Computed values

crystal, space group, case, method, remark, result, lab value
calcite-type indium borate, "R-3c, no. 167", -, GGA-PBEsol, -, cell volume per atom 10.5 Å³ per atom, "volume = 10.36 Å³/atom (296 K, diffraction)"
Ag8In2Mg, "C2/m, no. 12", -, SevenNet-0 (machine-learned potential), -, cell volume per atom 19.0 Å³ per atom, -
rock-salt TaC, Fm-3m, "(001) surface, 11.1 Å film", r²SCAN, -, E_surf 1.68 J m⁻², TaC (phase not stated): mean surface energy = 1.29 J/m² (1373 K)
CoNi2Se4 (001) surface, "C2/m, no. 12", 15.9 Å slab, PET-MAD-S 1.6 (machine-learned potential), -, E_surf 0.99 J m⁻², -
CaGaRhSr (11-20) surface, "R3m, no. 160", 4.3 Å slab, r²SCAN, -, work function φ 2.64 eV, -
WSTe, P63mc, -, HSE06@PBE, -, theoretical minimum vertical band gap 1.995 eV, -
AlBaGa, "P4/nmm, no. 129", "substitutional indium on the gallium site, site fraction 1/8", GGA-PBEsol, -, ΔE_sub 0.25 eV, -
AsTe3Y4, "Cmmm, no. 65", "neutral tellurium vacancy defect (site 2 of 2), 32-site supercell, all Δμ = 0 relative to the elemental phases", r2SCAN+D3(BJ)-ATM+SOC, doubtful: it includes the strain energy of another functional's geometry, defect formation energy 4.03 eV, -
AuLa2Rh2, "Cmmm, no. 65", -, HSE, doubtful: it includes the strain energy of another functional's geometry, E_f -0.86 eV atom⁻¹, -
Au2Nb, "P6/mmm, no. 191", "substitutional rhenium on the gold site, with 8.33% rhenium", mBEEF, -, average DOS within approximately ±0.4 eV of the Fermi level 0.491 states/eV per atom, -
Br3Cl3HgInTl, "P1, no. 1", -, r²SCAN, doubtful: two programs disagree under PBEsol, longitudinal acoustic velocity (polycrystalline average) 2.061 km s⁻¹, -
Fe5Co3B8, Cm, "Pd substituting for Co (site 1 of 2), 1 in 6", SevenNet-0 (machine-learned potential), -, ΔE_sub 1.70 eV, -
Ag8CdSc10Tl, "I4/mmm, no. 139", -, GGA-PBEsol, -, E_f -0.31 eV atom⁻¹, -
ordered Hf0.5Ti1.5Mn (110) surface, "P4/mmm, no. 123", 8.5 Å slab, HISS, -, theoretical Eg 0.00 eV, -
Nb2CN, P3m1, "(11-20) surface, 7.7 Å film", r2SCAN+SOC, doubtful: it includes the strain energy of another functional's geometry, E_surf 2.73 J m⁻², -
Ti4FeNi, -, "(110) film, about 8 Å thick, with Cu for the outermost Fe", vdW-DF3-opt2, -, work function φ 4.33 eV, -
CdCl6CsV, "P312, no. 149", -, LDA, -, highest spin moment of any atom 1.772 μB, -
Ba2Au2Sn, Immm, -, PET-OMat-S (machine-learned potential), -, E_f -0.73 eV atom⁻¹, -
Co2InTi2 (100) surface, "P4/mbm, no. 127", 10.5 Å slab, GGA-PBEsol, -, average DOS within approximately ±0.2 eV of the Fermi level 0.792 states/eV per atom, -
Al6N4PSb, "Cm, no. 8", -, GGA-PBEsol, doubtful: it relaxed to a cell whose proportions differ from the given one's by over 8%, average DOS within approximately ±0.4 eV of the Fermi level 0.122 states/eV per atom, -
Ge2Bi3SbTe8, Cm, -, LDA, doubtful, electron effective mass m* 0.17 mₑ, -
BaGe2Sb2, "C2/m, no. 12", -, GGA-PBEsol, -, bulk modulus K 45 GPa, -
AgGa2PtSr (100) surface, "P4/nmm, no. 129", 6.6 Å slab, GGA-PBEsol, doubtful, average DOS within approximately ±0.2 eV of the Fermi level 0.516 states/eV per atom, -
AuIn3Rh2Y3, "P31m, no. 157", "neutral rhodium vacancy defect, 27-site supercell, all Δμ = 0 relative to the elemental phases", r²SCAN, -, defect formation energy 1.67 eV, -